Calculated properties

Within r2SCAN, strontium neodymium oxide (SrNd$_{2}$O$_{4}$) (space group Fd-3m) is found to have a volume of 18.7 Å³/atom.
intermetallic Sr$_{2}$MgAg$_{2}$ (space group C2/c) was studied in r2SCAN, where its volume equals 29.4 Å³/atom.
Within r2SCAN, KPb (space group I41/acd) is found to have a volume of 40.1 Å³/atom. In the lab, it shows a volume of 39.21 Å³/atom (diffraction).
Within r2SCAN, yttrium scandium mercury oxide (Y$_{2}$Sc$_{2}$Hg$_{2}$O) (space group I4/mmm) is found to have a volume of 21.2 Å³/atom.